Calculated properties

crystal & symmetry & case & method & average volume per atom [Å³/atom] & lab value \\
\hline
Zr4RuCu & P4/mmm & - & DFT-r2SCAN & 19 & - \\
rutile IrO2 & - & - & MACE-MPA-0 (machine-learned potential) & 11 & volume = 10.68 Å³/atom (diffraction) \\
TlTaF6 & R-3, #148 & - & DFT-PBEsol & 26 & - \\
MgCdGe2As4 & I-4, #82 & - & DFT-r2SCAN & 25 & - \\
AuAg3 & Pmm2, #25 & - & DFT (LDA) & 16 & - \\
TiNb3B4 & Pmm2, #25 & - & DFT-r2SCAN & 11 & - \\
RbKMg2P2 & P4mm & - & DFT-r2SCAN & 26 & - \\
Mg3ZnS4 & P-43m, #215 & - & DFT-r2SCAN & 22 & - \\
Zn2SnSe4 & P-42m & - & r2SCAN+D3(BJ)-ATM & 25 & - \\
Ti2TaMo3 & P2/m, #10 & - & SevenNet-0 (machine-learned potential) & 16 & - \\
V3Ta5 & P4/mmm, #123 & - & PET-OMat-S (machine-learned potential) & 17 & - \\
Nb4CN & P-3m1, #164 & - & BEEF-vdW & 14 & - \\
Cd2Zn3S3Se2 & Imm2 & - & DFT (LDA) & 22 & - \\
RbKO6 & C2/m, #12 & - & DFT (LDA) & 15 & - \\
Sn3SeS5 & R3, #146 & - & HSE06+D3(BJ) & 22 & - \\
LiZn2GaS4 & I-42m, #121 & pressurized to 5 GPa & DFT-PBEsol & 18 & - \\
InB2AsSb2 & P3m1 & - & DFT-HSE06 & 21 & - \\
CsRbCd2P2 & P4mm, #99 & biaxially strained by +1.6% in the (001) plane & DFT-r2SCAN & 30 & - \\
CdHgZnS3 & Imm2, #44 & - & DFT-r2SCAN & 23 & - \\
Ta3Mo5 & P4/mmm, #123 & - & mBEEF & 16 & - \\
CsSnGaF6 & P1, #1 & [001] axis strained uniaxially by -1.2% & SG4 & 19 & - \\
TaIrSi2 & Pmc2_1, #26 & - & DFT-PBEsol & 14 & - \\
InAlSe2 & C2/m, #12 & - & PET-OMAD-S (machine-learned potential) & 28 & - \\
InGeS3 & C2/m, #12 & - & HSE06+D3(BJ) & 22 & - \\
Zr6Al2GaC3 & C2/m, #12 & - & HSE03 & 17 & - \\
CdZn2STe2 & I-4m2, #119 & - & DFT-r2SCAN & 27 & - \\
HfZrV2Ge2 & P4mm, #99 & - & DFT-PBEsol & 16 & - \\
Sr4CdHgAs4 & Cm, #8 & biaxially strained by -1% in the (001) plane & DFT-r2SCAN & 29 & - \\
AlN & F-43m & +3% uniaxial strain along [001] & DFT-PBEsol & 11 & unstrained AlN (P63mc): volume = 10.43 Å³/atom (diffraction) \\
Pb4SSe2Te & R3m, #160 & biaxially strained by -1.5% in the (11-20) plane & DFT-HSE06 & 29 & - \\
Ga2PSb & R3m & +1.2% uniaxial strain along [0001] & DFT-PBEsol & 24 & - \\
ZrNbSb & I4/mmm & -1% biaxial strain in the (100) plane & DFT-HSE06 & 21 & - \\